Calculations on an isolated sheet of Bi2S3 (with the lattice vectors of Bi2Se3) with DFT-r2SCAN yield an orientationally averaged effective hole mass (harmonic average) of 1.325 mₑ. Calculations on Na2CuClBr2 (space group P3m1) with r2SCAN+rVV10 yield a calculated direct band gap of 2.054 eV. With rev-vdW-DF2, we obtain for Zn3GeO4 (space group R3m) (+0.5% biaxial strain in the (0001) plane) an a of 3.386 Å, a lattice constant c of 30.57 Å, a crystallographic density Dx of 5.462 g/cm^3, a mean nearest-neighbor separation of 1.996 Å, a minimum distance from O to its nearest neighbors of 1.980 Å and a maximum first-shell bond length around oxygen of 2.045 Å. Calculations on Al3LuC3 (space group P6_3/mmc) with PET-MAD-S 1.6 (machine-learned potential) yield a second-order elastic constant C44 of 151.1 GPa, a Hill-averaged Poisson ratio of 0.144, a vL (polycrystal) of 7.657 km/s, a vt (polycrystal) of 4.938 km/s and a ΘD (elastic) of 703.5 K. With DFT-PBEsol, we obtain for MoSi4C5 (space group P3m1) ([0001] axis strained by +3%, remaining dimensions unchanged) a near-Fermi-level density of states (DOS, window half-width ≈ 0.2 eV) of 0.186 states/eV per atom, a strain energy Es of 14.67 meV atom⁻¹ and an applied uniaxial stress (σ > 0 for tension) of 14.01 GPa. Calculations on zinc-blende MgSe (space group F-43m) with DFT-PBE yield a volume per atom of 27 Å³ per atom. Calculations on GeSi15 (space group Amm2) with DFT-PBEsol yield a volume per atom of 20 Å³ per atom. Calculations on Ba2YBiO6 (space group P4/mmm) with HSEsol yield a calculated band gap of 1.8 eV. Calculations on AlZr4N3 (space group P6_3/mmc) with PET-OMat-S (machine-learned potential) yield an isotropic shear modulus μ (Hill approximation) of 108.2 GPa, a Hill-averaged Young's modulus of 267.9 GPa, a second-order elastic constant C11 of 313.6 GPa, a second-order elastic constant C12 of 103.6 GPa, a second-order elastic constant C13 of 102.2 GPa and a second-order elastic constant C33 of 293.5 GPa. Calculations on HfS2 (space group I4_1/amd) with SevenNet-l3i5 (machine-learned potential) yield a volume per atom of 24 Å³ per atom. Calculations on trigonal kalsilite (AlKSiO4) (biaxially strained by -1% in the (0001) plane) with DFT-PBEsol yield an effective mass of electrons of 0.48 mₑ. With DFT-PBE, we obtain for Si2CGe (space group P3m1) a near-Fermi-level density of states (DOS, window half-width ≈ 0.2 eV) of 0.179 states/eV per atom. With DFT (LDA), we obtain for cubic PbZrO3 (space group Pm-3m) a volume per atom of 14 Å³ per atom. When PbZrO3 (Pbam) is measured, the volume is 14.25 Å³/atom (300 K, diffraction). Calculations on ZnSiN2 (space group P3m1) ((0001) in-plane biaxial strain of +1.5%, no out-of-plane cell relaxation) with LAK yield a strain energy Es of 5.819 meV atom⁻¹ and a mean biaxial stress (tension positive) of 6.375 GPa. Calculations on AuInAsCl (space group P3m1) with rSCAN yield a calculated band gap of 0.0 eV. Calculations on AlIn2P2As (space group P3m1) (biaxially strained by -1.5% in the (0001) plane) with DFT-PBE yield an effective mass of electrons of 0.07 mₑ. With DFT-PBEsol, we obtain for Al3SbAs2 (space group P3m1) (with the lattice vectors of Ga3SbAs2) an isotropic shear modulus μ (Hill approximation) of 34.98 GPa, a Hill-averaged Young's modulus of 89.62 GPa, a second-order elastic constant C11 of 120.8 GPa, a second-order elastic constant C12 of 43.87 GPa and a second-order elastic constant C13 of 38.17 GPa. With GW (G₀W₀@PBE), we obtain for ZrHf3S4Se4 (space group P3m1) a calculated band gap of 1.2 eV. Calculations on Pb3Se2Te (space group C2/m) (C2/m ordering) with DFT (LDA) (remark: doubtful: it includes the strain energy of another functional's geometry) yield an E_form of -0.4 eV/atom. With SevenNet-0 (machine-learned potential), we obtain for NiPt2CoSi4 (space group Pm) an E_form of -0.6 eV/atom. Calculations on NbWS4 (space group P-6m2) (-0.8% biaxial strain in the (0001) plane) with GFN1-xTB (tight binding) yield a near-Fermi-level density of states (DOS, window half-width ≈ 0.2 eV) of 0.720 states/eV per atom, a strain energy Es of 1.090 meV atom⁻¹ and a mean biaxial stress (tension positive) of -1.552 GPa. Calculations on NbTaC2 (space group P-6) with DFT-PBE yield a near-Fermi-level density of states (DOS, window half-width ≈ 0.4 eV) of 0.511 states/eV per atom. With DFT (LDA), we obtain for Sn3C2Ge (space group P3m1) an E_form of 0.8 eV/atom. With DFT (LDA), we obtain for TiO2-II (space group Pbcn) an orientationally averaged effective hole mass (harmonic average) of 1.453 mₑ. Experimentally, TiO2 (anatase, I41/amd) has a hole mass of 0.8 m_e (298 K).